PBE+D3(BJ) gives ordered SnTe₀.₅Se₁.₅ [C2/m] an average bond length from Te to its 3 closest atoms of 2.942 Å.

HSE06@PBE predicts that chalcopyrite magnesium silicon phosphide (110) (4.1 Å thin film) has an E_vac − E_CBM of 4.01 eV.

DFT-PBE gives ordered Al₀.₇₅Ga₀.₂₅As [P4̄3m] a ρ of 3.961 g cm⁻³, a mean NN distance of 2.483 Å, a unit cell dimension a of 5.737 Å, an average bond length from Al to its 4 closest atoms of 2.481 Å and an average bond length from Ga to its 4 closest atoms of 2.493 Å.

PBE+D3(BJ) predicts that a two-dimensional crystal of TiSeTe [P3m1] (1-layer slab) has a mean NN distance of 2.612 Å, a vertical distance between the top and bottom atoms of 3.314 Å and a unit cell dimension a of 3.584 Å.

DFT-PBE predicts that BSb [F-43m] (remark: doubtful) has an average high-frequency dielectric constant of 11.45 and a long-wavelength index of refraction (isotropic average) of 3.384.

DFT-PBE predicts that Nb₂CO [P6̄m2] has a B_0 of 267 GPa.

PET-OMat-S (machine-learned potential) predicts that Ni₄AgCuSnSb [I4̄m2] has an isotropic shear modulus μ (Hill approximation) of 33.28 GPa, a modulus of elasticity (Hill average) of 92.33 GPa, an ω_max(Γ) of the simulation cell of 234.5 cm-1 and a VRH Poisson's ratio of 0.387.

DFT (LDA) gives a two-dimensional crystal of PbSnO₂ [P4mm] (thickness of 3 layers) (remark: doubtful: the gap is so narrow that the bands may be crossed or inverted) a computed lowest direct bandgap of 0.129 eV.

DFT-HSE06 predicts that a neutral vacancy on the gallium sublattice (site 2 of 3) in In₂Ga₃AlN₆ [Pm] (24-atom simulation cell) (remark: doubtful) has a computed widest DOS gap near the Fermi level E_F of 0.888 eV.

PET-OMat-S (machine-learned potential) gives a substitutional cesium impurity at the barium site in ordered Ba₀.₅Ca₀.₅Al₄ [Cmmm] (site fraction 1/4) a substitution energy of 2.06 eV.

DFT-PBE gives a substitutional boron impurity at the silicon site in ordered Ge₀.₅Si₀.₅O₂ [P2₁] (site fraction 1/4) a total spin moment m_s of the cell of 1 μ_B and a maximum local spin moment of 0.260 μ_B.

DFT-PBE gives Cd₃HgZnTe₅ (010) [Cm] (9.1 Å thin film) (remark: doubtful: it includes the strain energy of another functional's geometry) a surface energy of 0.23 J m-2.

MACE-MPA-0+D3(BJ) (machine-learned potential) predicts that Cd₂PCl (112̄0) [P3m1] (4.3 Å thin film) has a surface energy of 0.29 J m-2.

DFT (LDA) gives a neutral sulfur-on-platinum antisite defect in HfPtS₂Se₂ [Pm] (supercell size: 24 atoms, reference: pure elements) (remark: doubtful: it includes the strain energy of another functional's geometry) a defect formation enthalpy ΔH_f of 1.83 eV.

DFT (LDA) gives FePdNi (010) [Imm2] (7.0 Å thin film) an electron work function of 4.93 eV.

r2SCAN+rVV10 gives WC-type niobium nitride (112̄0) [P6̄m2] (8.8 Å thin film) (remark: doubtful: it includes the strain energy of another functional's geometry) a surface energy of 3.55 J m-2.

r2SCAN+D3(BJ) predicts that a substitutional bromine impurity at the selenium site in SnWS₃Se [P3m1] (site fraction 1/4) (remark: doubtful) has a total spin moment m_s of the cell of 0.127 μ_B and a maximum local spin moment of 0.040 μ_B.

DFT (LDA) gives SrPd₂As₂ (100) [I4/mmm] (6.5 Å thin film) a N(E) within ~0.2 eV of E_F of 0.474 states/eV per atom.

mBJ gives a substitutional zirconium impurity at the hafnium site in ordered Hf₀.₅Ti₀.₅S₂ [Cmmm] (site fraction 1/4) a computed widest DOS gap near the Fermi level E_F of 0.378 eV and a computed energy gap between occupied and unoccupied states of 0.378 eV.

DFT (LDA) predicts that a sheet of SnPt4Se10 [C2/m] (1 layer) (remark: doubtful: it includes the strain energy of another functional's geometry) has an E_f of -0.25 eV per atom.

DFT-PBEsol gives K4NiPdAs4 [C2/m] a ρ of 3.873 g cm⁻³, a mean NN distance of 2.735 Å, a unit cell dimension a of 14.11 Å, a unit-cell parameter b of 6.481 Å, a c lattice constant of 5.827 Å and a cell angle beta (conventional cell) of 91.60 °.

HSE06@PBE predicts that ordered In₀.₂₅Ga₀.₇₅N (010) [Cm] (4.9 Å thin film) has a computed lowest direct bandgap of 1.983 eV. In the lab, In0.25Ga0.75N (alloy, P63mc) shows a band gap of 2.55 eV (film, 105 nm, 295 K, optical transmission).

DFT (LDA) gives the (100) surface of TiSiO₄ (titanium orthosilicate) [Cmmm] (12.6 Å thin film) an E_vac − E_CBM of 6.79 eV.

DFT (LDA) predicts that PdTeSe (112̄0) [P3m1] (9.8 Å thin film) has an electron work function of 4.92 eV.